Calculated properties

wolframite TaInO4 in P2/c by PBEsol -> calculated band gap 3.64 eV
NbTaLi2O6(11-20) slab in R-3, 7.7 Å slab by PBEsol -> calculated band gap 2.76 eV
SnNbS3Se in P3m1, neutral niobium interstitial, supercell of 24 atoms by PBE+D3(BJ) -> density of states within about 0.4 eV of the Fermi level 0.538 states/eV per atom
RhB in P63/mmc by MACE-MPA-0 (machine-learned potential) -> formation energy -0.40 eV/atom
ZnNa2GeO4 in C2/m, indium substituting for zinc, substituted fraction x = 1/4 by PBE -> substitution energy 1.17 eV
Al10MoNb in R-3, neutral aluminum-on-molybdenum antisite, relative to the pure elements, supercell of 48 atoms by r²SCAN -> formation energy 2.49 eV
NbHf2TiO8 in C2/m, neutral hafnium vacancy, relative to the pure elements, supercell of 36 atoms by r²SCAN (remark: doubtful: it includes the strain energy of another functional's geometry) -> formation energy 7.51 eV
matlockite (PbFCl), (100) surface plane, 10.0 Å slab by PBE -> calculated band gap 3.45 eV [experimental value: bulk PbFCl (P4/nmm): band gap 5.2 eV (single crystal, reflection spectroscopy)]